DFT results

GaAlN2 [R-3m], at 12 GPa by PBEsol → cell length a 2.883 angstrom, lattice constant c 14.12 angstrom, density 6.113 g/cm^3, nearest-neighbor distance averaged over all atoms 2.025 angstrom, shortest Ga–X distance (X any atom) 2.067 angstrom
BaCoOSe [Cmcm] by PBEsol → net magnetic moment μ 0.7 Bohr magnetons per atom
BaSrTa2O6 [P4/mmm] by MACE-MPA-0 (machine-learned potential) (remark: without LO-TO splitting) → highest optical phonon frequency at Γ 568 1/cm
La2AuGe3Si3 [Amm2], at 1 GPa by PBEsol → cell length a 4.149 angstrom, b lattice parameter 4.036 angstrom, lattice constant c 22.33 angstrom, density 6.900 g/cm^3, nearest-neighbor distance averaged over all atoms 2.571 angstrom, min. Si–1NN distance 2.388 angstrom
SnCd2Se2Te [P-3m1], on the lattice of SnGe2Se2Te by PBE → density of states within about 0.2 eV of the Fermi energy 0.128 states/eV per atom
hafnium zirconium oxide (Hf3ZrO8) [P1], -1.5% biaxial strain in the (001) plane by PBE → hole eff. mass (directional harmonic avg.) 2.110 mₑ, E_strained − E_unstrained 7.210 meV per atom, average in-plane normal stress (+ tensile, − compressive) -6.471 GPa
cubic CsMnF3 by WC → maximum local spin moment 4.293 Bohr magnetons; vs observed: ordered moment = 4.77 μB (for Mn, 10 K, neutron powder diffraction)
tin germanide (Sn3Ge5) [P3m1] by MACE-MPA-0 (machine-learned potential) → V/N 28 Å³ per atom
Al5P3As2 [R3m] by PET-OMat-S (machine-learned potential) → elastic constant C44 38.55 GPa, ν (Hill average) 0.258, calculated Vickers hardness (empirical relation) 6.600 GPa, isotropic aggregate VP 6.837 km s⁻¹, shear sound speed (polycrystalline) 3.907 km s⁻¹, ΘD (elastic) 462.0 K
SnSi7C8 [P3m1] by PET-MAD-S 1.6 (machine-learned potential) → minimum optical phonon frequency ω_min at the Γ point (imaginary modes negative) 78.13 1/cm
silver copper germanide (Ag2CuGe) [P3m1], at 5 GPa by LDA (remark: doubtful) → mean carrier speed at the Fermi energy 9.100 10⁵ m/s
WMoSe4 [P-6m2], +1.6% biaxial strain in the (0001) plane, other dimensions held by rev-vdW-DF2 → nearest-neighbor distance averaged over all atoms 2.554 angstrom, min. Se–1NN distance 2.551 angstrom, maximum first-shell Se–neighbour separation r_max 2.557 angstrom
GeSb2Te4 [I-4m2] by WC (remark: doubtful: it includes the strain energy of another functional's geometry) → ΔEf 0.0 eV per atom; vs observed: GeSb2Te4 (layered tetradymite-like, R-3m): formation enthalpy = -79.14 kJ/mol (298 K, silver-saturated, extrapolated from 455-505 K, EMF of galvanic cells)
rutile GeO2 [P42/mnm], -1.5% uniaxial strain along [001] by PBEsol → average transverse strain 0.548 %
lead germanide (PbGe2) [P-3m1], on the lattice of SnGe2 by PBEsol → density of states within about 0.2 eV of the Fermi energy 0.134 states/eV per atom
WZ AlAs, on the lattice of GaAs by PBE+D4 → calculated Eg (direct) 1.824 eV; vs observed: unstrained AlAs (zinc blende, F-43m): smallest direct gap = 3.03 eV (300 K)
HfPtSe4 [P-3m1], -0.75% biaxial strain in the (0001) plane by rev-vdW-DF2 → cell length a 3.708 angstrom, lattice constant c 11.60 angstrom, density 8.290 g/cm^3, nearest-neighbor distance averaged over all atoms 2.596 angstrom, min. Pt–1NN distance 2.521 angstrom, maximum first-shell Pt–neighbour separation r_max 2.521 angstrom
GeSnO3 [Pm-3m] by SevenNet-0 (machine-learned potential) → minimum optical phonon frequency ω_min at the Γ point (imaginary modes negative) -244.0 1/cm
Ga4Al4Sb3As5 [Pm] by MACE-MPA-0 (machine-learned potential) → ΔEf -0.3 eV per atom
indium gallium nitride (In3Ga2N5) [Cm], +1.5% uniaxial strain along [010] by HSE06@PBE → calculated Eg 1.1 eV
GeSSe, sheet by PBE → mean 2D Young's modulus 59.81 N/m
sphalerite-type CdTe, +1.2% uniaxial strain along [001] by WC (remark: doubtful: it includes the strain energy of another functional's geometry) → E_strained − E_unstrained 0.036 meV per atom
GePbO2 [P4mm] by rev-vdW-DF2 → V/N 17 Å³ per atom
In3GaSe3S [P3m1] by PBE+D3(BJ) → effective mass of electrons 0.09 mₑ